PBE+D3(BJ) gives Sn₂S₂SeTe (P3m1) (+1.12% shear strain between [11-20] and [1-100]) a density of states N(E) averaged over approximately E_F ± 0.2 eV of 0.238 states/eV per atom, a strain energy of 0.194 meV atom⁻¹ and a τ of 0.235 GPa. PBEsol predicts that VWS₂Se₂ (P6̄m2) has a density of states N(E) averaged over approximately E_F ± 0.2 eV of 0.448 states/eV per atom, an electron spin polarization in an energy window around E_F of -38.78 % and a largest atomic spin magnetic moment of 0.621 μ_B. LDA predicts that bcc Bi has a density of states N(E) averaged over approximately E_F ± 0.2 eV of 0.629 states/eV per atom, a mean Fermi velocity ⟨v_F⟩ of 14.05 10⁵ m/s and a relative energy E_rel (reference: R3̄m structure) of 109.6 meV atom⁻¹. r2SCAN gives WZrS₄ (P6̄m2) (-2% biaxial strain in the (0001) plane) (remark: doubtful: the average over energy may be far from the value at the Fermi level itself, and can even change the other way) a density of states N(E) averaged over approximately E_F ± 0.2 eV of 0.144 states/eV per atom. r2SCAN predicts that In (Pm3̄m) has a density of states N(E) averaged over approximately E_F ± 0.2 eV of 0.513 states/eV per atom and a mean Fermi velocity ⟨v_F⟩ of 14.20 10⁵ m/s. PBEsol gives Ag2MnSnS4 (I-42m) (+2% biaxial strain in the (001) plane, other dimensions held) (remark: doubtful) a density of states N(E) averaged over approximately E_F ± 0.2 eV of 0.070 states/eV per atom and an electron spin polarization in an energy window around E_F of 22.83 %. PBE gives TiTaSi₂ (R3̄m) a density of states N(E) averaged over approximately E_F ± 0.2 eV of 0.600 states/eV per atom and a mean Fermi velocity ⟨v_F⟩ of 4.072 10⁵ m/s. r2SCAN gives MoTi₄N₅ (R3̄m) a density of states N(E) averaged over approximately E_F ± 0.2 eV of 0.409 states/eV per atom. LDA gives Ti₃HfSi₂Ge₂ (Pm) (at 4.5 GPa) a density of states N(E) averaged over approximately E_F ± 0.2 eV of 0.268 states/eV per atom. WC gives EuGe2-type CaSi₂ (P3̄m1) a density of states N(E) averaged over approximately E_F ± 0.2 eV of 0.197 states/eV per atom and a mean Fermi velocity ⟨v_F⟩ of 6.586 10⁵ m/s. LDA gives Sr2HfRuO6 (C2/m) a density of states N(E) averaged over approximately E_F ± 0.2 eV of 0.307 states/eV per atom, an electron spin polarization in an energy window around E_F of -80.28 % and a largest atomic spin magnetic moment of 1.361 μ_B. PBEsol gives NiCoFe₂ (P6̄m2) (+1% biaxial strain in the (11-20) plane) a density of states N(E) averaged over approximately E_F ± 0.2 eV of 1.343 states/eV per atom, a mean Fermi velocity ⟨v_F⟩ of 2.257 10⁵ m/s, an electron spin polarization in an energy window around E_F of -25.30 %, a largest atomic spin magnetic moment of 2.153 μ_B, a strain energy of 0.487 meV atom⁻¹ and an average in-plane stress (σ_xx + σ_yy)/2 (tensile > 0) of 1.433 GPa. r²SCAN+rVV10 gives AgCuCoTi (P4mm) a density of states N(E) averaged over approximately E_F ± 0.2 eV of 0.884 states/eV per atom. PW91 gives PtCuAl2 (P2/m) a density of states N(E) averaged over approximately E_F ± 0.2 eV of 0.324 states/eV per atom and a mean Fermi velocity ⟨v_F⟩ of 7.364 10⁵ m/s. rev-vdW-DF2 gives AgNi₂Co₃ (P3̄m1) (on the lattice of Co3Ni2Cu) a density of states N(E) averaged over approximately E_F ± 0.2 eV of 1.072 states/eV per atom, an electron spin polarization in an energy window around E_F of -70.00 % and a largest atomic spin magnetic moment of 1.607 μ_B. PBEsol+D3(BJ) gives In₂PSb (P3m1) (remark: doubtful) a density of states N(E) averaged over approximately E_F ± 0.2 eV of 0.055 states/eV per atom. AM05 predicts that L12 PdAu3 (Pm-3m) has a density of states N(E) averaged over approximately E_F ± 0.2 eV of 0.349 states/eV per atom, a mean Fermi velocity ⟨v_F⟩ of 9.123 10⁵ m/s, an arithmetic mean of the Voigt and Reuss shear moduli of 33.86 GPa, a polycrystalline Young's modulus (Hill) of 95.62 GPa, a stiffness matrix element C11 of 207.6 GPa and a stiffness matrix element C12 of 168.0 GPa. SCAN gives L12 FePt₃ (remark: not the ground state) a density of states N(E) averaged over approximately E_F ± 0.2 eV of 0.796 states/eV per atom, a mean Fermi velocity ⟨v_F⟩ of 4.186 10⁵ m/s, an electron spin polarization in an energy window around E_F of -15.93 % and a largest atomic spin magnetic moment of 3.570 μ_B. In the lab, FePt3 (Pm-3m) shows an ordered moment of 3.3 μB (for Fe). LDA predicts that Pt₂Pd (P3̄m1) (on the lattice of PdNi2) has a density of states N(E) averaged over approximately E_F ± 0.2 eV of 1.342 states/eV per atom and a mean Fermi velocity ⟨v_F⟩ of 4.476 10⁵ m/s. LAK predicts that ZrPdTe2S2 (P2/m) has a density of states N(E) averaged over approximately E_F ± 0.2 eV of 0.223 states/eV per atom. GFN1-xTB (tight binding) predicts that MoTiS₄ (Pm) has a density of states N(E) averaged over approximately E_F ± 0.2 eV of 0.601 states/eV per atom, an arithmetic mean of the Voigt and Reuss shear moduli of 18.49 GPa, a polycrystalline Young's modulus (Hill) of 49.40 GPa and a polycrystalline Poisson's ratio ν (Hill average) of 0.336. vdW-DF gives W₂TiTa (Pmmm) a density of states N(E) averaged over approximately E_F ± 0.2 eV of 1.308 states/eV per atom and a mean Fermi velocity ⟨v_F⟩ of 4.256 10⁵ m/s. PBEsol gives NbTaTiN₃ (Imm2) (+1% uniaxial strain along [010]) a density of states N(E) averaged over approximately E_F ± 0.2 eV of 0.407 states/eV per atom, a strain energy of 2.107 meV atom⁻¹ and a σ (uniaxial, tension positive) of 6.590 GPa. PBE gives TaNbN (Cm) (+3% biaxial strain in the (001) plane) a density of states N(E) averaged over approximately E_F ± 0.2 eV of 0.381 states/eV per atom. WC gives FeSe (P6₃/mmc) (at 3 GPa) a density of states N(E) averaged over approximately E_F ± 0.2 eV of 1.040 states/eV per atom, a mean Fermi velocity ⟨v_F⟩ of 3.139 10⁵ m/s, an electron spin polarization in an energy window around E_F of -43.96 % and a largest atomic spin magnetic moment of 2.425 μ_B. PBE predicts that V₂HfO₆ (C222) (-2% biaxial strain in the (100) plane) has a density of states N(E) averaged over approximately E_F ± 0.2 eV of 0.246 states/eV per atom, an electron spin polarization in an energy window around E_F of 98.45 %, a largest atomic spin magnetic moment of 0.938 μ_B, a strain energy of 4.376 meV atom⁻¹ and an average in-plane stress (σ_xx + σ_yy)/2 (tensile > 0) of -1.614 GPa. WC predicts that TaPtSi (F-43m) has a density of states N(E) averaged over approximately E_F ± 0.2 eV of 1.162 states/eV per atom and a mean Fermi velocity ⟨v_F⟩ of 2.689 10⁵ m/s. rev-vdW-DF2 gives SnPtMn (P4₂/mmc) a density of states N(E) averaged over approximately E_F ± 0.2 eV of 0.519 states/eV per atom, an electron spin polarization in an energy window around E_F of -21.55 % and a largest atomic spin magnetic moment of 3.905 μ_B. In experiments on SnPtMn (cubic half-Heusler, F-43m), the ordered moment is 3.52 μB (for Mn, 2 K, powder neutron diffraction). PBE gives Sn₂AuNi₅ (Amm2) (-4.5% uniaxial strain along [010]) a density of states N(E) averaged over approximately E_F ± 0.2 eV of 0.535 states/eV per atom. PBE predicts that AuPt (P6̄m2) (remark: doubtful) has a density of states N(E) averaged over approximately E_F ± 0.2 eV of 0.525 states/eV per atom. PBEsol gives TiNbCN (R3m) a density of states N(E) averaged over approximately E_F ± 0.2 eV of 0.337 states/eV per atom and a mean Fermi velocity ⟨v_F⟩ of 6.420 10⁵ m/s. PBEsol gives NbHfO₄ (R3̄m) (-3% biaxial strain in the (0001) plane, other dimensions held) a density of states N(E) averaged over approximately E_F ± 0.2 eV of 0.826 states/eV per atom, a strain energy of 36.96 meV atom⁻¹ and an average in-plane stress (σ_xx + σ_yy)/2 (tensile > 0) of -20.50 GPa.